Computed values

| crystal | space group | method | remark | result | measured |
|---|---|---|---|---|---|
| NbZrHf$_{4}$N$_{6}$ | P3m1, No. 156 | DFT (r2SCAN) | - | lattice constant a 3.184 Å; lattice constant c 15.67 Å | - |
| ordered In$_{0.4}$Sc$_{0.6}$N | C2/m, No. 12 | DFT (r2SCAN) | doubtful: it includes the strain energy of another functional's geometry | formation energy -1.3 eV/atom | - |
| Pb$_{2}$Sn$_{2}$SeS$_{3}$ | I4/mmm, No. 139 | PET-OMAD-S (machine-learned potential) | - | formation energy -0.5 eV/atom | - |
| WSSe | R3m, No. 160 | PBE0@PBE | - | theoretical widest gap near the Fermi level 1.906 eV; theoretical gap between filled and empty levels 1.906 eV | WSSe (R3m): optical gap = 1.77 eV (film, 1 layer, 295 K, micro-photoluminescence peak) |